Calculations on YbVAs<sub>2</sub>O<sub>8</sub> in #12 with HSE06 hybrid DFT yield a theoretical energy band gap of 1.98 eV.
Calculations on BaB<sub>2</sub>S<sub>4</sub> in #9 with HSE06 hybrid DFT yield a theoretical energy band gap of 3.68 eV.
Calculations on Nb<sub>2</sub>MnSe<sub>6</sub> in #12 with HSE06 hybrid DFT yield a theoretical energy band gap of 0.00 eV.
Calculations on HfU<sub>3</sub>K<sub>4</sub>S<sub>8</sub> in #166 with HSE06 hybrid DFT yield a theoretical energy band gap of 0.00 eV.
With r2SCAN meta-GGA, we obtain for GaZnCsF<sub>6</sub> in #74 a theoretical energy band gap of 4.81 eV.
With HSE06 hybrid DFT, we obtain for CuPb<sub>2</sub>KF<sub>8</sub> in #2 a theoretical energy band gap of 1.29 eV.
With r2SCAN meta-GGA, we obtain for Ti8PdAg3 in P4/mmm a theoretical energy band gap of 0.00 eV.
Calculations on Ba<sub>7</sub>IrB<sub>6</sub>O<sub>18</sub> in #148 with HSE06 hybrid DFT yield a theoretical energy band gap of 1.86 eV.
With HSE06 hybrid DFT, we obtain for yttrium bromide (YBr<sub>3</sub>) in #148 a theoretical energy band gap of 4.96 eV.
Calculations on goosecreekite (CaAl<sub>2</sub>Si<sub>6</sub>O<sub>16</sub>·5H<sub>2</sub>O) with HSE06 hybrid DFT yield a theoretical energy band gap of 7.09 eV.
With HSE06 hybrid DFT, we obtain for AlMnYO<sub>5</sub> in #55 a theoretical energy band gap of 3.78 eV.
With HSE06 hybrid DFT, we obtain for C<sub>24</sub>H<sub>12</sub>B<sub>2</sub>N<sub>4</sub>S<sub>4</sub> in #2 a theoretical energy band gap of 1.08 eV.
Calculations on VBa<sub>3</sub>S<sub>5</sub> in #62 with HSE06 hybrid DFT yield a theoretical energy band gap of 1.93 eV.
Calculations on YPO4 in Cmcm with HSE06 hybrid DFT yield a theoretical energy band gap of 7.70 eV. In experiments on YPO4 (I41/amd), the optical gap is 8.55 eV (powder, 7 K, exciton peak in VUV luminescence excitation spectrum).
With HSE06 hybrid DFT, we obtain for MgV2O5 in Cmcm a theoretical energy band gap of 3.83 eV.
Calculations on anti-K2NiF4-type Ca<sub>4</sub>As<sub>2</sub>O with GW (G0W0@r²SCAN) yield a theoretical energy band gap of 2.57 eV.